Computed values

Calculations on beta-plumbic oxide (P42/mnm, no. 136) with B3LYP yield a mean atomic volume of 14.5 Å³ per atom. In the lab, PbO2 (P42/mnm) shows a volume of 13.88 Å³/atom (diffraction). Calculations on cubic V3Fe (Pm-3n, no. 223) with GGA-PBEsol yield a lowest ω_opt(Γ) (< 0 if imaginary) of 183.8 cm⁻¹.